DFT results

Formula  Symmetry  measured  Functional  Remark  Result
chalcopyrite AlCuTe₂  -  -  the RPA on formation and cohesion (on r2SCAN's orbitals)  -  formation energy by the RPA -0.52 eV per atom; cohesive energy by the RPA 3.25 eV per atom
CuPd₃Ca₄  Pmm2, orthorhombic  -  the RPA on formation and cohesion (on r2SCAN's orbitals)  -  formation energy by the RPA -0.53 eV per atom; cohesive energy by the RPA 3.05 eV per atom
Cu₅Ca  P6/mmm, hexagonal  -  the RPA on formation and cohesion (on r2SCAN's orbitals)  -  formation energy by the RPA -0.10 eV per atom; cohesive energy by the RPA 3.07 eV per atom
SnPt₅Si  P4/mmm, tetragonal  -  the RPA on formation and cohesion (on r2SCAN's orbitals)  from white Sn  formation energy by the RPA -0.58 eV per atom
CuRh₂Ti  P4/mmm, tetragonal  -  the RPA on formation and cohesion (on r2SCAN's orbitals)  from hcp Ti  formation energy by the RPA -0.52 eV per atom
eta2-AlCu  -  formation enthalpy -9.8 kcal/mol (298 K)  the RPA on formation and cohesion (on r2SCAN's orbitals)  -  formation energy by the RPA -0.21 eV per atom; cohesive energy by the RPA 3.45 eV per atom
L12 Rh₃Ti  -  -  the RPA on formation and cohesion (on r2SCAN's orbitals)  from hcp Ti  formation energy by the RPA -0.62 eV per atom
Ir₂NiLa₂  Immm, orthorhombic  -  the RPA on formation and cohesion (on r2SCAN's orbitals)  -  formation energy by the RPA -0.51 eV per atom
Sr2MgAg2  P4/mbm  -  the RPA on formation and cohesion (on r2SCAN's orbitals)  -  formation energy by the RPA -0.21 eV per atom; cohesive energy by the RPA 2.19 eV per atom
Al₆Ga₂Co  P6̄2m, hexagonal  -  the RPA on formation and cohesion (on r2SCAN's orbitals)  from ferromagnetic hcp Co  formation energy by the RPA -0.16 eV per atom
PtTe₂  P3̄m1, trigonal  formation enthalpy -81 kJ/mol (powder, 298.15 K, calorimetry)  the RPA on formation and cohesion (on r2SCAN's orbitals)  -  formation energy by the RPA -0.41 eV per atom; cohesive energy by the RPA 3.75 eV per atom
scheelite-type VYO₄  -  -  the RPA on formation and cohesion (on r2SCAN's orbitals)  -  formation energy by the RPA -3.15 eV per atom
NiZr₂Sc  Cmcm, orthorhombic  -  the RPA on formation and cohesion (on r2SCAN's orbitals)  from hcp Zr  formation energy by the RPA -0.21 eV per atom
InAg₅Ca  I4̄m2, tetragonal  -  the RPA on formation and cohesion (on r2SCAN's orbitals)  from fcc In  formation energy by the RPA -0.17 eV per atom
Au₂Mg₄Ca  P4₂/mnm, tetragonal  -  the RPA on formation and cohesion (on r2SCAN's orbitals)  -  formation energy by the RPA -0.45 eV per atom; cohesive energy by the RPA 2.40 eV per atom
Ni₅MgAs₂  Immm, orthorhombic  -  the RPA on formation and cohesion (on r2SCAN's orbitals)  from grey As  formation energy by the RPA -0.25 eV per atom